Q: What does HSE give for the HfMgAs₂ (112̄0) surface [R3̄m, No. 166] (11.4 Å film)?
A: The calculated smallest direct gap is 0.366 eV.

Task: estimate the HSE03 result for the (100) surface of Pb2SSe [P4/nmm] (13.0 Å film).
Answer: calculated smallest direct gap 1.399 eV
In the lab, bulk PbS0.5Se0.5 (alloy, Fm-3m) shows a band gap of 0.33 eV (300 K).

Task: estimate the HSE12 result for the (010) surface of Sc2Zr2O7 [C2/m] (13.3 Å film).
Answer: calculated smallest direct gap 5.990 eV

Task: estimate the r2SCAN+D3(BJ)-ATM result for the (11-20) surface of SrBiO3 [R-3] (9.1 Å film).
Answer: calculated smallest direct gap 1.394 eV

Q: What does HISS give for the (010) surface plane of strontium iodide (SrI₂) [Pbca, No. 61] (7.6 Å film)?
A: The calculated smallest direct gap is 5.196 eV.

Q: What does r²SCAN give for the TiCs₂Br₅I (100) surface [I4mm, No. 107] (11.5 Å film)?
A: The calculated smallest direct gap is 1.508 eV.

Task: estimate the AM05 result for the Al₃GaP₂Sb₂ (010) surface [Cm, No. 8] (6.2 Å film).
Answer: calculated smallest direct gap 0.261 eV

Q: What does rev-vdW-DF2 give for InLuI₆ [C2, No. 5]?
A: The calculated smallest direct gap is 1.480 eV.

Task: estimate the vdW-DF-C09 result for sodium borohydride (NaBH₄) [P4₂/nmc, No. 137].
Answer: calculated smallest direct gap 6.413 eV

Task: estimate the HSE result for ZnCu₂SiS₃Se [Cm, No. 8].
Answer: calculated smallest direct gap 2.255 eV and hole mass (harmonic mean over directions) 0.559 m_e

Task: estimate the r²SCAN result for the AlBN₂ (010) surface [Pc, No. 7] (5.6 Å film).
Answer: calculated smallest direct gap 3.494 eV

Q: What does HSE give for the (110) surface of NaGaO2 [I-42d] (3.7 Å film)?
A: The calculated smallest direct gap is 4.617 eV.

Task: estimate the r²SCAN result for the (001) surface plane of gallium phosphide (GaP) [P4₂/mnm, No. 136] (3.8 Å film).
Answer: calculated smallest direct gap 2.549 eV
In experiments on bulk GaP (zincblende, F-43m), the smallest direct gap is 2.8 eV (Γ15v to Γ1c).

Task: estimate the HSE result for the (100) surface of ThCl4 [I41/a] (9.7 Å film).
Answer: calculated smallest direct gap 5.667 eV

Q: What does HSE give for the K₃BAs₂ (110) surface [C2/c, No. 15] (19.0 Å film)?
A: The calculated smallest direct gap is 1.982 eV.

Task: estimate the optB88-vdW result for a (001)-oriented slab of MgAs₂ (about 8 Å thick, with Bi for the outermost As).
Answer: calculated smallest direct gap 1.117 eV